Crystal	Symmetry	System	Functional	Remark	Result	observed
KPb2Cl5	P21/c	-	HSE06+D3	it relaxed far from the starting structure	modulus of elasticity in shear (isotropic) 13.3 GPa; aggregate Young's modulus 34.5 GPa; ν (polycrystalline) 0.294; elastic stiffness constant C11 48.2 GPa; elastic stiffness constant C12 21.8 GPa; elastic stiffness constant C13 22.5 GPa	shear modulus = 11 GPa (G44, approximate), Young's modulus = 29.9 GPa (single crystal, E1, along axis 1, approximate)
NaCl-type calcium monoselenide	-	-	optB88-vdW	-	theoretical Eg (direct) 2.99 eV	smallest direct gap = 4.9 eV (NaCl structure, 2 K, at X)
orthorhombic cesium lead tribromide	-	on the r2SCAN+rVV10 structure	HSE06 with spin-orbit coupling	-	theoretical Eg (direct) 1.50 eV	-
orthorhombic calcium dichloride	Pnnm, no. 58	-	r²SCANh	-	theoretical Eg (direct) 6.87 eV	band gap = 10.5 eV (single crystal, XPS and quantum yield)
rhombohedral elemental bismuth	R-3m, no. 166	-	BEEF-vdW, Reuss's bound, as under hydrostatic pressure	-	K0 22 GPa	bulk modulus = 31.5 GPa (I)
ZnCr2O4	Fd-3m	-	vdW-DF2	without LO-TO splitting	highest Γ-point phonon frequency 625 cm^-1	highest zone-centre phonon = 688 cm⁻¹ (cubic spinel, single crystal, 300 K, Raman scattering)
NaCrSi2O6	C2/c	-	rVV10	-	atomic volume 11 Å³ per atom	volume = 10.50 Å³/atom (297 K, diffraction)
BiSeI (bismuth selenide iodide)	Pnma, no. 62	-	r2SCAN meta-GGA	-	E_form -0.5 eV atom⁻¹	formation enthalpy = -27.2 kcal/mol (vapour pressure measurement)
Cs2Ge3S8Zn	P21/c, no. 14	-	BEEF-vdW	it relaxed far from the starting structure	E_form -0.8 eV atom⁻¹	-
K3B6O10Cl (KBOC)	R3m, no. 160	-	PBE+D3	-	E_form -2.4 eV atom⁻¹	-
chalcopyrite zinc silicon diphosphide	-	-	r²SCAN+D3	of the electrons alone, at long wavelengths	n 3.08; optical birefringence 0.0142	refractive index = 3.31 (at 600 nm, in the basal plane, 300 K), size of the birefringence = 0.007 (at 2066 nm, 300 K)
Bi5CsTi3	P6/mmm, no. 191	-	PBEsol, at 300 K with vibrations, on the crystal relaxed again in that	-	atomic volume 30 Å³ per atom	-